Computed values

Calculations on LiSrTl (P6₃/mmc, No. 194) (wavelength: 300, thickness: 10) with DFT-PBEsol yield an a* of -1, a colour coordinate b* of 17, a chroma of 17, a solar absorptance of a flat surface of 36 %, a luminous transmittance in daylight (10 nm film) of 50 % and a hyperbolic bandwidth of 0.00 eV. With r2SCAN+rVV10 with independent particles and HSE06's gap, we obtain for KNaBe₂F₆ (P1, No. 1) (gap: HSE06, wavelength: 589, thickness: 500) an ε∞ (IPA) of 1.73. Calculations on Na3TaS4 (P-421c) with r2SCAN+rVV10 yield a formation enthalpy of -1.3 eV/atom. Calculations on LaCoC₂ (Amm2, No. 38) with r2SCAN+rVV10 yield a formation enthalpy of -0.3 eV/atom. With r2SCAN+rVV10, we obtain for Cs3LaI4Br2 (P21/c) a magnetic moment per atom of 0.0 μB/atom. Calculations on NbMo₂Al (P4₂/mmc, No. 131) with DFT-r2SCAN yield a hyperbolic bandwidth of 0.00 eV, a chroma of 2, a CIE 1976 lightness (L*) of 80, an a* of 2, a colour coordinate b* of -1 and a lowest principal plasma energy of 2.74 eV. With r2SCAN+rVV10, we obtain for Cs2TlBiI6 (R-3) a conduction-band density of states effective mass of 0.94 m_0, an electron effective mass in the lightest direction of 0.41 m_0, a maximum directional electron effective mass of 0.46 m_0, an energy separation to the next conduction band at the CBM of 0.00 eV, a DOS effective mass md* for holes of 0.26 m_0 and a hole effective mass in the lightest direction of 0.25 m_0. With DFT-r2SCAN, we obtain for B32 LiGa a V/N of 15 Å³ per atom. Experimentally, it has a volume of 14.54 Å³/atom (diffraction). With DFT-PBE, we obtain for Y₂Zn₂In (P4/mbm, No. 127) a V/N of 23 Å³ per atom. Calculations on W₃OsB₂ (Fmm2, No. 42) with DFT-r2SCAN yield a formation enthalpy of -0.2 eV/atom. With DFT-r2SCAN, we obtain for LiHF₂ (R-3m, No. 166) a shear modulus of 19 GPa and a Young's modulus of 50 GPa. With HSE06 with spin-orbit coupling, we obtain for PbGa₂O₄ (Ama2, No. 40) a HSE06 valence-band-edge Rashba constant of 0.12 eV Å, an overall weight of one spin axis in the CB-edge spin texture with the HSE06 hybrid functional of 100 %, a HSE06 lowest direct band gap minus fundamental band gap, both including spin–orbit coupling of 0.09 eV, an overall single-axis fraction of the VBM spin texture (HSE06) of 67 % and a ΔE_valley (VBM, HSE06) of 0.000 meV. Calculations on Heusler YPd₂In (wavelength: 633, thickness: 10) with PBEsol, for the best-conducting or the mean polarisation yield a lowest plasmon energy for the most conductive or the average polarisation of 11.70 eV. Calculations on alpha-MgSO₄ with r2SCAN+rVV10 yield a mass density of 3.07 g/cm³, an energy above the convex hull of competing phases of -92 meV atom⁻¹ and an E_coh per atom of 4.89 eV/atom. Experimentally, it has a density of 2.96 g/cm³ (orthorhombic). Experimentally, MgSO4 (phase not stated) has a cohesive energy of 2708.1 kJ/mol (298 K). With r2SCAN+rVV10, we obtain for Cd₅Te₄Cl₂ (C2/c, No. 15) a magnetic moment per atom of 0.0 μB/atom. With r2SCAN, at 0 K, by one route, we obtain for CsSb2F7 (C2) a spontaneous polarization of 22.3 μC/cm2.